Crystal & Space group & Case & Functional & Remark & Result & experimental value \\
\hline
Ba$_{3}$Sc$_{2}$ZrS$_{7}$O$_{2}$ & C2/m & - & MS-PBEl & doubtful: it includes the strain energy of another functional's geometry & ΔH$_{mix}$ relative to Ba$_{3}$Sc$_{2}$ZrO$_{9}$ (P-3m1) and Ba$_{3}$Sc$_{2}$ZrS$_{9}$ (P-3m1) -48.89 meV per atom & - \\
GaSiO$_{3}$ & P-31m & - & PBEsol+D3(BJ) & - & average high-frequency dielectric constant 3.536; long-wavelength refractive index n$_{∞}$ averaged over polarisation directions 1.881; extraordinary minus ordinary refractive index 0.087 & - \\
PbO (lead(II) oxide) & I4/m & [100], [001] shear strain component = +2.4% & rVV10 & - & strain energy E$_{s}$ 0.241 meV per atom; tangential stress 0.139 GPa & - \\
rhombohedral Bi & R-3m & +1.6% biaxial strain in the (11-20) plane & mBEEF & - & V/N 35.5 Å^3/atom & unstrained Bi (R-3m): volume = 35.38 Å³/atom (diffraction) \\
Cs2Na3LiP2 & Pm & - & CAM-B3LYP & - & frequency of the highest optical mode at Γ in the computed cell 317.2 1/cm & - \\
MgLa$_{3}$O & Pm-3m & - & GGA-PBEsol & doubtful & N(E) within ~0.2 eV of E$_{F}$ 0.683 states/eV per atom & - \\
B$_{2}$Cl$_{3}$I$_{3}$ & P-6 & P = 0.5 GPa & rVV10 & - & theoretical band-gap energy 2.39 eV & - \\
SrPdCu$_{4}$ & P-6m2 & - & r²SCAN & - & c-axis resistivity–mean free path product 14.64 10⁻¹⁶ Ω m² & - \\
SrYAu$_{2}$Ga$_{2}$ & P-3m1 & - & r²SCAN & - & basal-plane resistivity due to electron-phonon scattering at 300 K 25.59 μΩ·cm; ρ$_{c}$ (phonon-limited, 300 K) 39.29 μΩ·cm; electron-phonon coupling parameter 0.387; average distance an electron travels between collisions at 300 K 6.369 nm & - \\
Ti$_{2}$Ru & Cmcm & - & rev-vdW-DF2 & - & N(E) within ~0.2 eV of E$_{F}$ 0.808 states/eV per atom & - \\
MoRuNi$_{2}$ & I4/mmm & - & r²SCAN & - & electrical resistivity at 300 K 40.3 μΩ·cm & - \\
GaAl3Sb3As & Pm & - & LDA & - & V/N 26.7 Å^3/atom & - \\
Al$_{4}$P$_{2}$AsSb & P-42m & - & GGA-PBEsol & - & elastic constant C$_{13}$ 54.91 GPa; elastic constant C$_{33}$ 107.7 GPa; elastic constant C$_{44}$ 49.41 GPa; isotropic Poisson ratio (VRH) 0.274; Vickers hardness predicted by an empirical model 5.835 GPa; aggregate compressional wave velocity V$_{P}$ 6.141 km/s & - \\
NbO (niobium monoxide) & Pm-3m & under uniaxial strain of +0.5% in the [111] direction & LDA & - & N(E) within ~0.2 eV of E$_{F}$ 0.396 states/eV per atom; strain energy E$_{s}$ 0.250 meV per atom; uniaxial stress (tension positive) 1.458 GPa & - \\
Y6C3Se2S & C2/m & +1.5% biaxial strain in the (001) plane, other dimensions held & LDA & - & N(E) within ~0.4 eV of E$_{F}$ 0.143 states/eV per atom & - \\
BaCaTe$_{2}$ & P6$_{3}$/mmc & - & PBEsol+D3(BJ) & - & V/N 34.6 Å^3/atom & - \\